First-principles data

At the r²SCAN+rVV10 level, HgGeSe (space group P21/m, no. 11) shows a width of the hyperbolic range of photon energy of 0.07 eV, a chroma C* of 2, a lightness L* of 77, a redness a* of -2, a yellowness b* of -1 and a least plasma energy over polarisations of 2.42 eV.
According to r²SCAN, La2Si2As2P3H (space group P21, no. 4) has a lattice thermal conductivity along a at 300 K by the Boltzmann equation in r2SCAN of 4.17 W/(m K), a lattice thermal conductivity along b at 300 K by the Boltzmann equation in r2SCAN of 6.29 W/(m K), a lattice thermal conductivity along c at 300 K by the Boltzmann equation in r2SCAN of 2.37 W/(m K), a free path beyond which half of the heat is carried at 300 K by the Boltzmann equation in r2SCAN of 35.6 nm, a mean lattice thermal conductivity with one isotope of each element at 300 K by the Boltzmann equation in r2SCAN of 4.29 W/(m K) and a share of the heat-carrying phonons' scattering that is by four-phonon collisions at 300 K by the Boltzmann equation in r2SCAN of 4.6 %.
At the r²SCAN level, BeZrN2 (space group P3m1) shows a density of 5.00 g/cm³, an energy above competing phases of 186 meV/atom and a cohesive energy of 6.13 eV/atom.
At the r²SCAN level, Sc17Ti18N36 (space group C2/m, no. 12) shows a bulk modulus of 247 GPa.
At the r²SCAN level, Ta2Zn3Al14Ge (space group P21/m, no. 11) shows a shear modulus of 51 GPa and a Young's modulus of 132 GPa.
At the the Bethe-Salpeter equation (on r²SCAN's bands, from G0W0's gap) level, SrHfTi2O7 (space group I-4m2, no. 119) (gap: G0W0) shows a computed photon energy of the first bright exciton (counted from G0W0's gap) of 3.79 eV.
According to r²SCAN, ZnSn2Br6 (space group Cm, no. 8) has a net moment of 0.00 μB per atom.
At the r²SCAN+U level, Ca4RhV3O12 (space group P-1, no. 2) shows an energy of formation of -2.73 eV per atom.
At the r²SCAN level, La2Al3Th2Si3O5 (space group R-3m, no. 166) shows a volume of 18.2 Å³ per atom.
At the r²SCAN level, the (1 0 1) BiSn4PTe4 surface (space group Pnma, no. 62) shows a surface energy of 0.19 J/m².
According to r²SCAN, CaHgSe2 (space group R-3m, no. 166) has a density of 6.59 g/cm³, an energy above competing phases of 160 meV/atom and a cohesive energy of 3.04 eV/atom.
At the r²SCAN level, FeB4 (space group Pnnm) shows a shear modulus of 206 GPa and a Young's modulus of 496 GPa.
According to r²SCAN, from the optical spectrum, La4GaTe3 (space group P2/c, no. 13) has a plasma energy of the free electrons of 2.51 eV.
At the Boltzmann equation in r²SCAN, with Cu's mass set to 6.9 level, 3R-CuAlO2 (temperature: 300, mass of: Cu, mass: 6.9) shows a mean lattice thermal conductivity at 300 K by the Boltzmann equation in r2SCAN, with one element's mass changed of 62.45 W/(m K), a lattice thermal conductivity in its best direction at 300 K by the Boltzmann equation in r2SCAN, with one element's mass changed of 70.52 W/(m K), a lattice thermal conductivity in its worst direction at 300 K by the Boltzmann equation in r2SCAN, with one element's mass changed of 58.41 W/(m K), a ratio of the best direction's lattice thermal conductivity to the worst's at 300 K by the Boltzmann equation in r2SCAN, with one element's mass changed of 1.21, a mean lattice thermal conductivity with one isotope of each element at 300 K by the Boltzmann equation in r2SCAN, with one element's mass changed of 62.87 W/(m K) and a mean width of the phonons, as a share of their frequency, at 300 K by the Boltzmann equation in r2SCAN, with one element's mass changed of 0.69 %.
At the r²SCAN level, Ba2Ta5Nb10O32 (space group P-1, no. 2) shows a density of 6.96 g/cm³, an energy above competing phases of -2 meV/atom, a cohesive energy of 7.03 eV/atom and a states at Fermi level of 0.19 per eV per atom.
According to r²SCAN, of the electrons alone, at long wavelengths, CaAl2O4 (space group P63mc, no. 186) has a birefringence of 0.047 and a refractive index of 1.478. Experimentally, CaAl2O4 (P21/c) has a size of the birefringence of 0.02 (single crystal, at 589 nm) and a refractive index of 1.643 (at 589 nm, single value).
At the r²SCAN level, spinel ZnGa2O4 (space group Fd-3m) (temperature: 300) shows a lattice thermal conductivity in its best direction at 300 K by the Boltzmann equation in r2SCAN of 23.80 W/(m K), a mean lattice thermal conductivity with one isotope of each element at 300 K by the Boltzmann equation in r2SCAN of 24.18 W/(m K), a share of the heat-carrying phonons' scattering that is by four-phonon collisions at 300 K by the Boltzmann equation in r2SCAN of 4.2 %, a free path beyond which half of the heat is carried at 300 K by the Boltzmann equation in r2SCAN of 183.0 nm, a lattice thermal conductivity along a at 300 K by the Boltzmann equation in r2SCAN of 23.80 W/(m K) and a lattice thermal conductivity along b at 300 K by the Boltzmann equation in r2SCAN of 23.80 W/(m K). When it is measured, the thermal conductivity is 19.46 W/(m K) (polycrystal, 295 K).
At the r²SCAN level, Ca3SnBr3 (space group Pm-3m, no. 221) shows an energy of formation of -1.62 eV per atom.
At the r²SCAN level, CeTiN2 (space group Pmmn, no. 59) shows a shear modulus of 108 GPa and a Young's modulus of 265 GPa.
At the Boltzmann equation in PET-MAD, on a structure that the potential relaxed and DFT didn't level, ThZr2GeO8 (space group P-421c, no. 114) (temperature: 300) shows a mean lattice thermal conductivity at 300 K by the Boltzmann equation in a learned potential of 3.94 W/(m K), a lattice thermal conductivity in its best direction at 300 K by the Boltzmann equation in a learned potential of 4.79 W/(m K), a lattice thermal conductivity in its worst direction at 300 K by the Boltzmann equation in a learned potential of 2.22 W/(m K), a ratio of the best direction's lattice thermal conductivity to the worst's at 300 K by the Boltzmann equation in a learned potential of 2.16, a mean lattice thermal conductivity with one isotope of each element at 300 K by the Boltzmann equation in a learned potential of 3.95 W/(m K) and a mean width of the phonons, as a share of their frequency, at 300 K by the Boltzmann equation in a learned potential of 1.84 %.
According to phonons at Γ and the response to a field (r²SCAN), Zn2AuAlTe4 (space group I-42m) (temperature: 600, bands: hse06, carriers: holes, doping: 19) has a static permittivity, as AMSET was given it of 11.7 and a polar phonon's effective energy of 21 meV.
At the r²SCAN with the gap of HSE06, with independent particles level, PbTiWO6 (space group P21/c, no. 14) shows a film's extinction coefficient k at 532 nm of 0.00 and a film's refractive index n at 532 nm of 2.58.
At the an optimally tuned hybrid (PBE-based) level, Li7NbO6 (space group R3, no. 146) shows a tuned share of exact exchange at short range of 28.5 % and a spread of the Wannier function that it's tuned on of 1.02 Å².
According to HSE06, InGa5N6 (space group Pmn21, no. 31) has an energy of formation of -0.44 eV per atom.
At the r²SCAN level, wurtzite CuCl shows an energy of formation of -0.55 eV per atom. Experiment gives CuCl (nantokite, F-43m) a formation enthalpy of -137.2 kJ/mol (298 K).
According to r²SCAN+rVV10, Rh3AgIn4 (space group Im-3m, no. 229) has a density of 10.77 g/cm³, a cohesive energy of 4.26 eV/atom and a states at Fermi level of 0.554 per eV per atom.
According to Boltzmann equation in r²SCAN+U, Ta2VO6 (space group Pbcn, no. 60) (temperature: 300) (remark: without scattering by spins) has a mean lattice thermal conductivity in r2SCAN+U at 300 K of 7.69 W/(m K), a lattice thermal conductivity in its worst direction at 300 K by the Boltzmann equation in r2SCAN+U of 5.88 W/(m K) and a ratio of the best direction's lattice thermal conductivity to the worst's at 300 K by the Boltzmann equation in r2SCAN+U of 1.69.
According to r²SCAN, Cu5Al9TiS20 (space group R-3m, no. 166) has a shear modulus of 37 GPa and a Young's modulus of 98 GPa.
At the PBEsol level, LiCo3Ni4Si14 (space group R3, no. 146) shows a resistivity at 300 K of a square wire 8 nm wide of 34.1 μΩ cm.
According to r²SCAN, BaCaNb2O6 (space group R32) has a spin polarisation of the current, negative for the minority spin of 0.00 %, a lowest plasma frequency of any direction of 4.50 eV, a highest plasma frequency of any direction of 4.63 eV, a resistivity times mean free path of 15.0 10⁻¹⁶ Ω m², a resistivity times mean free path, along the best axis of 14.4 10⁻¹⁶ Ω m² and a resistivity times mean free path, along the worst axis of 15.3 10⁻¹⁶ Ω m².
At the r²SCAN+rVV10 level, Na2LuO2 (space group P-3m1, no. 164) shows a bulk modulus of 52 GPa.
At the r²SCAN+rVV10 level, SbOCl (space group P4/nmm, no. 129) shows a net moment of 0.00 μB per atom.